Computed values

[r2SCAN] Al3WCo2 (P-4m2): density = 7.083 g/cm^3, average nearest-neighbor distance = 2.427 Å, lattice parameter a = 3.980 Å, cell parameter along the c axis = 5.662 Å, average distance from the Al site to its 4 nearest neighbors = 2.460 Å
[r2SCAN+rVV10] SnSc6GeSe4 (C2/m), lattice parameters set to Sc6SnGeS4 values: density of states within about 0.4 eV of the Fermi energy = 0.423 states/eV per atom
[PBEsol] Co2Pt4AuCu (P4mm), -3% biaxial strain in the (110) plane: out-of-plane strain ε⊥ for the (110) orientation = 3.726 %
[rVV10] C8H4N2O2 (P21/c): V/N = 10.5 Å^3/atom [measured: volume 10.21 Å³/atom (173 K, diffraction)]